Task: estimate the hybrid DFT (HSE06) result for NaScSnO4 (Pmc21, #26).
Answer: theoretical minimum direct band gap 4.66 eV, theoretical E_g (with SOC) 4.56 eV, calculated density 5.00 g/cm^3 and energy above the convex hull of competing phases 6 meV per atom

Q: What does hybrid DFT (HSE06) give for orthorhombic lanthanum tantalate?
A: The theoretical minimum direct band gap is 5.02 eV and the theoretical E_g (with SOC) is 4.89 eV.

Q: What does r2SCAN+U give for BaAg2O4 (I41/a, #88)?
A: The theoretical minimum direct band gap is 1.39 eV.

Q: What does hybrid DFT (HSE06) give for strontium zinc oxide (SrZnO2) (Pnma, #62)?
A: The theoretical minimum direct band gap is 3.89 eV and the theoretical E_g (with SOC) is 3.89 eV.
In experiments on SrZnO2 (Pnma), the band gap is 3.95 eV (nanostructure, optical absorption edge).

Task: estimate the hybrid DFT (HSE06) result for ZnScGaO4 (P4122, #91).
Answer: theoretical minimum direct band gap 5.06 eV

Task: estimate the r2SCANh result for brownmillerite barium indate.
Answer: theoretical minimum direct band gap 2.13 eV, calculated density 6.38 g/cm^3 and energy above the convex hull of competing phases 0 meV per atom
Measurements on it find an optical gap of 2.94 eV (at an unstated temperature, by diffuse reflectance spectroscopy, on a polycrystal).

Q: What does hybrid DFT (HSE06) give for W2TeS3 (P3m1, #156)?
A: The theoretical minimum direct band gap is 1.44 eV.

Task: estimate the hybrid DFT (HSE06) result for Y10Ta4O25 (Pm, #6).
Answer: theoretical minimum direct band gap 4.97 eV and theoretical E_g (with SOC) 4.86 eV

Task: estimate the hybrid DFT (HSE06) result for CuGeON (Pmc21).
Answer: theoretical minimum direct band gap 2.89 eV, calculated density 5.12 g/cm^3 and energy above the convex hull of competing phases 67 meV per atom

Task: estimate the hybrid DFT (HSE06) result for Ga2AlN3 (Cmc21, #36).
Answer: theoretical minimum direct band gap 4.02 eV, calculated density 5.23 g/cm^3 and energy above the convex hull of competing phases 2 meV per atom
In the lab, Ga2AlN3 (alloy, P63mc) shows a band gap of 4.09 eV (film, photoluminescence peak).

Task: estimate the hybrid DFT (HSE06) result for Mg3HgO4 (Cm).
Answer: theoretical minimum direct band gap 2.21 eV, calculated density 5.34 g/cm^3 and energy above the convex hull of competing phases 145 meV per atom

Task: estimate the hybrid DFT (HSE06) result for Ca3Nb2O8 (Cmce, #64).
Answer: theoretical minimum direct band gap 6.24 eV, calculated density 3.64 g/cm^3 and energy above the convex hull of competing phases 36 meV per atom
In experiments on Ca3Nb2O8 (phase not stated), the density is 4.23 g/cm³.

Task: estimate the HSE06+D3 result for Na2SiOS2 (Cmc21, #36).
Answer: theoretical minimum direct band gap 5.06 eV, calculated density 2.25 g/cm^3 and energy above the convex hull of competing phases 31 meV per atom

Q: What does hybrid DFT (HSE06) give for PKU-5 (Al4B6O15)?
A: The theoretical minimum direct band gap is 8.01 eV.

Task: estimate the r2SCAN+U+rVV10 result for hexagonal lithium peroxide (P63/mmc, #194).
Answer: theoretical minimum direct band gap 2.81 eV
When it is measured, the optical gap is 3.0 eV (powder, 295 K, UV/Vis diffuse reflectance).

Task: estimate the hybrid DFT (HSE06) result for K4Au6S5 (P-62c, #190).
Answer: theoretical minimum direct band gap 2.29 eV

Q: What does r2SCANh give for Nd3GaO6 (Cmc21, #36) (remark: 4f levels left out)?
A: The theoretical minimum direct band gap is 5.31 eV and the theoretical E_g (with SOC) is 5.14 eV.

Q: What does hybrid DFT (HSE06) give for Ca3BN3 (P4/mmm, #123)?
A: The theoretical minimum direct band gap is 1.42 eV, the calculated density is 2.80 g/cm^3 and the energy above the convex hull of competing phases is -41 meV per atom.

Q: What does hybrid DFT (HSE06) give for LaZn3As3 (Pnma, #62)?
A: The theoretical minimum direct band gap is 0.58 eV.

Q: What does hybrid DFT (HSE06) give for SiSe (Cmc21)?
A: The theoretical minimum direct band gap is 1.37 eV.

Task: estimate the hybrid DFT (HSE06) result for HgCd3Te4 (I-42m, #121).
Answer: theoretical minimum direct band gap 1.08 eV, theoretical E_g (with SOC) 0.78 eV, calculated density 6.16 g/cm^3 and energy above the convex hull of competing phases 4 meV per atom
Measurements on Cd0.75Hg0.25Te (alloy, F-43m) find an optical gap of 1.15 eV (film, electrodeposited as x = 0.72, annealed at 300 C with Hg loss, optical absorption) and an optical gap of 1.03 eV (film, electrodeposited, annealed at 300 C, optical absorption).

Task: estimate the hybrid DFT (HSE06) result for Cd2Zn2Te3Se (C2, #5).
Answer: theoretical minimum direct band gap 1.76 eV

Task: estimate the DFT (r2SCAN) result for Ba3Lu2O6 (I4/mmm, #139).
Answer: theoretical minimum direct band gap 2.89 eV

Task: estimate the hybrid DFT (HSE06) result for calcium metasilicate-walstromite.
Answer: theoretical minimum direct band gap 6.60 eV

Task: estimate the hybrid DFT (HSE06) result for CuAl3As2Se2 (P-4m2).
Answer: theoretical minimum direct band gap 2.05 eV, theoretical E_g (with SOC) 1.99 eV, calculated density 4.19 g/cm^3 and energy above the convex hull of competing phases 11 meV per atom

Q: What does r2SCANh give for Bi2Mo2O9 (Pbcn, #60)?
A: The theoretical minimum direct band gap is 3.43 eV, the theoretical E_g (with SOC) is 3.37 eV, the calculated density is 7.08 g/cm^3 and the energy above the convex hull of competing phases is 8 meV per atom.
In experiments on Bi2Mo2O9 (P21/c), the optical gap is 2.7 eV (direct transition assumed, diffuse reflectance Tauc plot). In experiments on Bi2Mo2O9 (β, tetragonal, I-4m2), the density is 6.39 g/cm³ (pycnometry).

Task: estimate the hybrid DFT (HSE06) result for Pb2YSbO6 (Fm-3m).
Answer: theoretical minimum direct band gap 3.61 eV

Q: What does HSE06+D3 give for PbSbO2I (I4mm)?
A: The theoretical minimum direct band gap is 2.73 eV, the theoretical E_g (with SOC) is 1.99 eV, the calculated density is 8.00 g/cm^3 and the energy above the convex hull of competing phases is 70 meV per atom.
Experiment gives PbSbO2I (alloy, I4/mmm) a band gap of 2.48 eV (UV/Vis diffuse reflectance).

Q: What does hybrid DFT (HSE06) give for MgAl2Te4 (I-4, #82)?
A: The theoretical minimum direct band gap is 3.02 eV, the theoretical E_g (with SOC) is 2.70 eV, the calculated density is 4.26 g/cm^3 and the energy above the convex hull of competing phases is -8 meV per atom.

Q: What does hybrid DFT (HSE06) give for La3GaSe6 (Cmc21, #36)?
A: The theoretical minimum direct band gap is 2.52 eV and the theoretical E_g (with SOC) is 2.47 eV.

Task: estimate the hybrid DFT (HSE06) result for KV3O7 (C2/m, #12).
Answer: theoretical minimum direct band gap 1.93 eV

Task: estimate the hybrid DFT (HSE06) result for BaMgSi (Pnma).
Answer: theoretical minimum direct band gap 0.41 eV, calculated density 3.79 g/cm^3 and energy above the convex hull of competing phases 48 meV per atom
When BaMgSi (anti-PbFCl type, P4/nmm) is measured, the density is 3.81 g/cm³ (directly measured density).